Computed values

In experiments on YCu2In (Fm-3m), the volume is 17.98 Å³/atom (diffraction). With LDA, we obtain for L21 YCu$_2$In a cell volume per atom of 16.8 A^3/atom. With r²SCAN+D3(BJ), we obtain for trigonal CsRbTeSe (space group P3m1, no. 156) (remark: doubtful: it includes the strain energy of another functional's geometry) an enthalpy of formation of -1.08 eV/atom. Calculations on NaAgLiSb (space group P63mc) (+1% biaxial strain in the (0001) plane) with vdW-DF3-opt1 yield a cell volume per atom of 21.8 A^3/atom. With PET-MAD-S 1.6 (machine-learned potential), we obtain for orthorhombic TiMoCSi (space group Pmm2, no. 25) a cell volume per atom of 13.2 A^3/atom. Calculations on Hf2SnSSe5 (space group P3m1) with r²SCAN+D3(BJ) yield a m$_e$* of 0.44 mₑ. Calculations on rhombohedral MgZnSe$_2$ (space group R$\bar{3}$m, no. 166) (biaxially strained by -2% in the (0001) plane) with PBEsol yield a cell volume per atom of 18.8 A^3/atom. With rev-vdW-DF2, we obtain for 2H-NbS$_2$ a cell volume per atom of 19.1 A^3/atom. Calculations on trigonal VSnTaS$_6$ (space group P3m1, no. 156) with rVV10 yield a cell volume per atom of 20.6 A^3/atom.